First-principles data

| formula | space group | system | functional | remark | result | experimental value |
|---|---|---|---|---|---|---|
| Zn3Al | Cmmm | - | LDA (VWN) | doubtful | electronic density of states near the Fermi level (within about 0.2 eV) 0.271 states/eV per atom | - |
| Ba5CaGa2O2 | I4/mmm | - | AM05 | - | electronic density of states near the Fermi level (within about 0.4 eV) 0.693 states/eV per atom | - |
| Zn2SiGeSb4 | I-4 | - | PBEsol | - | volume 28 A^3/atom | - |
| ordered Hf0.5Ti0.5As0.5P0.5 | P6_3mc, hexagonal | - | PBEsol | - | heat of formation -1.2 eV/atom | - |
| Cu2TlAlOSe3 | P1, triclinic | - | LDA | - | volume 20 A^3/atom | - |
| WTe2 | R3m | - | r2SCAN+rVV10 | - | volume 26 A^3/atom | - |
| WPt3In2 | P4/mmm, tetragonal | - | LAK | doubtful: it includes the strain energy of another functional's geometry | heat of formation -0.3 eV/atom | - |
| Ca3In6BiSb2 | C2/m | - | HSE06 | - | volume 28 A^3/atom | - |
| ordered YRh2Al1.5Ga0.5 | Amm2, orthorhombic | - | PBEsol | - | electronic density of states near the Fermi level (within about 0.4 eV) 0.483 states/eV per atom; isotropic shear modulus μ (Hill approximation) 45.10 GPa; modulus of elasticity (Hill average) 121.0 GPa; ω_max(Γ) of the simulation cell 382.7 cm-1; alloy formation enthalpy from the I4/mmm parent compounds YRh2Ga2 and YRh2Al2 -5.312 meV per atom; Hill-averaged Poisson ratio 0.341 | - |
| SiCO4 | C222_1, orthorhombic | - | r2SCAN | - | harmonic average of the effective mass of holes over crystal directions 1.935 mₑ; isotropic shear modulus μ (Hill approximation) 69.99 GPa; modulus of elasticity (Hill average) 152.1 GPa; ω_max(Γ) of the simulation cell 1224 cm-1; alloy formation enthalpy from the P41212 parent compounds SiO2 and CO2 15.02 meV per atom; Hill-averaged Poisson ratio 0.086 | - |
| BaSWO6 | P3 | - | PET-OMAD-S+D3(BJ) (machine-learned potential) | - | volume 15 A^3/atom | - |
| SnGeO4 | I-4m2 | +1% biaxial strain in the (001) plane | rigid-ion Morse (force field) | - | volume 12 A^3/atom | - |
| LaPtGe3 | I4mm, tetragonal | - | WC | - | electronic density of states near the Fermi level (within about 0.2 eV) 0.282 states/eV per atom | - |
| MgMo2Rh3 | P4/mmm, tetragonal | - | SevenNet-l3i5 (machine-learned potential) | - | bulk elastic modulus 168 GPa | - |
| BaMg2P2O8 | P-3 | - | DD-r2SCANH | - | calculated energy band gap 9.1 eV | - |
| Sc4CuRuAg4 | Cmmm, orthorhombic | - | PBEsol | - | mean interatomic distance between copper and its 8 nearest neighbouring atoms 2.802 Å | - |
| BaCu2BP | I4mm, tetragonal | - | HSE06 | - | volume 18 A^3/atom | - |
| MgAg3 | P63/mmc | - | PET-OMAD-S (machine-learned potential) | - | heat of formation -0.2 eV/atom | - |
| CaPtWO6 | P312, trigonal | - | PBEsol | - | harmonic average of the effective mass of holes over crystal directions 2.134 mₑ; isotropic shear modulus μ (Hill approximation) 43.25 GPa; modulus of elasticity (Hill average) 114.3 GPa; single-crystal elastic constant C11 206.4 GPa; single-crystal elastic constant C12 109.1 GPa | - |
| Mg2TiO4 | Pbam, orthorhombic | - | DD-r2SCANH | - | calculated minimum direct band gap 5.145 eV | - |
| AgCuTl2S4 | I-4, tetragonal | - | r2SCAN+D4 | - | volume 24 A^3/atom | - |
| ordered Mg0.5Cd0.25Zn0.25O | P-4m2, tetragonal | +2% (001) biaxial strain | r2SCAN | - | lattice constant a 3.374 Å; unit-cell parameter c 9.084 Å; D_calc 4.663 g cm⁻³; average distance from each atom to its closest neighbor 2.008 Å; shortest Zn–X distance (X in the first shell) 1.993 Å; distance from Zn to its farthest first-shell neighbor 1.993 Å | - |
| KYSe2 | P-3m1, trigonal | - | HSE06 | - | calculated minimum direct band gap 3.485 eV | - |
| stannite CuZn2InS4 | I-42m, tetragonal | uniaxial strain ε = +1.6% along [110] | SCAN | - | calculated minimum direct band gap 1.103 eV | - |
| AuBiO2 | C2/m, monoclinic | - | HSE06 | - | calculated minimum direct band gap 2.753 eV | - |
| MnPtO4 | P-1, triclinic | - | r2SCAN | - | calculated energy band gap 1.2 eV | - |
| herzenbergite (SnS) | - | -3% (001) biaxial strain | HSE06 | - | lattice constant a 11.06 Å; length of lattice vector b 3.846 Å; unit-cell parameter c 4.698 Å; D_calc 5.013 g cm⁻³; average distance from each atom to its closest neighbor 2.610 Å; shortest Sn–X distance (X in the first shell) 2.610 Å | SnS (Pnma): a = 11.19, b = 3.98, c = 4.33 Å (295 K, synchrotron powder XRD, on the paper's own axes); unstrained SnS (orthorhombic, Pnma): density = 5.22 g/cm³ (298 K) |
| half-Heusler TiCoSb | - | +0.8% (001) biaxial strain | PBEsol | - | lowest Γ-point phonon frequency excluding acoustic modes (imaginary reported as negative) 230.2 cm-1; lattice thermal conductivity at 300 K, averaged over x, y and z 22.88 W m-1 K-1; κ_L (⊥ c, 300 K) 22.65 W m-1 K-1; lattice contribution to the c-axis thermal conductivity at 300 K 23.34 W m-1 K-1; isotopically pure lattice thermal conductivity κ_pure at 300 K, averaged over x, y and z 23.42 W m-1 K-1 | TiCoSb (half-Heusler, F-43m): thermal conductivity = 25 W/(m K) (323 K, undoped); unstrained TiCoSb (F-43m): thermal conductivity = 25 W/(m K) (300 K) |
| ordered Mg0.4Hg0.6Se0.6Te0.4 | R3m, rhombohedral | ε_biax = +3% in the (0001) plane, all other strains zero | B3PW91 | - | calculated minimum direct band gap 0.305 eV | - |
| LiAgGa2Te4 | I-4, tetragonal | - | PBEsol | - | heat of formation -0.4 eV/atom | - |
| PtTe5 | P2/m, monoclinic | sheared by +2.25% between the [010] and [100] axes | HSE06 | - | electronic density of states near the Fermi level (within about 0.2 eV) 0.120 states/eV per atom; E_strain 1.686 meV per atom; tangential stress 0.832 GPa | - |
| Bi2Te3 | C2/m | - | r2SCAN+D3(BJ) | - | volume 35 A^3/atom | Bi2Te3 (R-3m): volume = 33.87 Å³/atom (diffraction) |